Cs3Cr2I9 (P63/mmc): theory against experiment

### Volume
| source | value | notes |
|---|---|---|
| r2SCAN+U+rVV10 | 40.18 Å³/atom | calculated |
| measured | 40.33 Å³/atom | diffraction |